Benchmark for C6H6CeNO8S (P-1)

Volume: experiment: 10.69 Å³/atom (293 K, diffraction) | calculated: r²SCAN+rVV10 10.41 Å³/atom